Calculated properties

[PBEsol] scandium ruthenium cobalt carbide ScRuCo2C (space group No. 123): aggregate shear-wave velocity V_S = 3.979 km/s, elastic-constant Debye temperature T_D = 584.0 K
[vdW-DF3-opt1] Cd5B3O9Cl (space group No. 8), neutral O vacancy (V(O)) (site 3 of 5), 36-atom simulation cell: calculated largest spacing between adjacent energy levels near the Fermi level = 1.504 eV, calculated gap between the highest occupied and lowest unoccupied levels = 1.504 eV
[r²SCAN+SOC] Ti-Ga compound Ti2Ga3 (space group No. 83), (110) surface plane, 8.8 Å slab: WF = 3.7 eV
[GW (G₀W₀@r²SCAN)] Ag2SiS3 (space group Cc), Pt substituting for Ag (site 1 of 2), 1 in 12 (remark: doubtful): calculated largest spacing between adjacent energy levels near the Fermi level = 1.140 eV, calculated gap between the highest occupied and lowest unoccupied levels = 1.140 eV
[PBEsol] sodium copper sulfide NaCu4S4 (space group No. 164), (11-20) surface plane, 3.8 Å slab: average DOS within approximately ±0.2 eV of the Fermi level = 0.279 states/eV per atom
[r²SCAN+rVV10] scandium indium tin fluoride ScInSnF6 (space group No. 143), ultrathin sheet, layer number N = 1 (remark: doubtful): energy of cleavage = 0.3 J/m2
[optB88-vdW] sodium selenide NaSe (space group No. 194), Sb incorporated on the Se sublattice (Sb(Se)), substituted fraction x = 1/16: total spin moment per cell = 0.911 μ_B, maximum local spin moment = 0.445 μ_B
[HSE06] FeNi6 (space group R-3), (10-11) surface, 8.2 Å film (remark: doubtful: it includes the strain energy of another functional's geometry): surface energy per unit area = 2.0 J/m2
[PET-OMAD-S (machine-learned potential)] strontium gold germanide SrAu3Ge (space group No. 12), neutral Au antisite on the Ge site (Au(Ge)), 30-atom simulation cell, with respect to the elemental phases: defect formation enthalpy ΔH_f = 0.8 eV
[HISS] La-Pt-Ni-In compound La2Pt3NiIn2 (space group No. 156), (11-20) surface plane, 4.6 Å slab (remark: doubtful: it includes the strain energy of another functional's geometry): surface energy per unit area = 1.1 J/m2
[PBEsol] LiO (space group P-6m2), (11-20) surface, 9.3 Å film: calculated lowest direct bandgap = 2.153 eV; vs experiment: bulk LiO (P63/mmc): optical gap = 3.0 eV (powder, 295 K, UV/Vis diffuse reflectance)
[vdW-DF3-opt2] yttrium telluride Y8Te (space group No. 189), Bi incorporated on the Y sublattice (Bi(Y)) (12-fold site), substituted fraction x = 1/24: energy of substitution = -0.7 eV
[OFR2] Ca-Mg-Ga compound Ca2Mg3Ga (space group No. 166), Zn incorporated on the Ga sublattice (Zn(Ga)), substituted fraction x = 1/4 (remark: doubtful: it includes the strain energy of another functional's geometry): energy of substitution = 0.4 eV
[r²SCAN+D3(BJ)-ATM] cesium vanadium fluoride Cs2VF4 (space group No. 139), (100) surface plane, 4.2 Å slab (remark: not the ground state): ionization potential = 1.5 eV
[LDA (VWN)] Ti2CF2 (space group P-3m1): average DOS within approximately ±0.2 eV of the Fermi level = 0.364 states/eV per atom
[LDA] ordered WS1.5Te0.5 (space group No. 10), ultrathin sheet, 2 monolayers: m_h* (harmonic average over directions) = 2.569 m_0
[r²SCAN+SOC] Zr4NbZn5 (space group P4/mmm), (110) surface, 7.1 Å film: WF = 4.2 eV
[PBEsol+DMFT] ZrVS2Se2 (space group No. 10): largest long-lived d-shell local moment in the paramagnetic state = 1.043 μ_B, largest instantaneous d-shell magnetic moment = 1.961 μ_B, m*/m_band = 1.843
[r2SCAN] Ta2WMoCo8 (space group P3m1), Sc substituting for Ta (next to 12 Co, 3 Ta and 1 W), 1 in 6: cell length a = 4.743 angstrom, lattice constant c = 7.756 angstrom, mean dopant–neighbour distance over the 16 closest atoms = 2.840 angstrom, relative change in volume per atom = 0.244 %
[PBEsol] barium tin sulfide BaSnS3 (space group No. 62): volume per atom = 25 A^3/atom
[r²SCAN+rVV10] chromium cobalt telluride Cr3CoTe8 (space group No. 12), ultrathin sheet, 2 monolayers: calculated energy band gap = 0.0 eV
[mBEEF] PbBi2Te4 (space group C2/m): calculated energy band gap = 0.7 eV; vs experiment: PbBi2Te4 (phase not stated): band gap = 0.2 eV (approximate)
[LDA] Ca-Al compound Ca5Al4 (space group No. 12), neutral Ca vacancy (V(Ca)) (7-fold site), in the aluminum-rich limit, using a cell of 36 atoms (remark: doubtful: it includes the strain energy of another functional's geometry): defect formation enthalpy ΔH_f = 2.2 eV
[r²SCAN-L] Nb-W-Mo compound NbWMo2 (space group No. 123), neutral Mo antisite on the Nb site (Mo(Nb)), 32-atom simulation cell: average DOS within approximately ±0.4 eV of the Fermi level = 0.496 states/eV per atom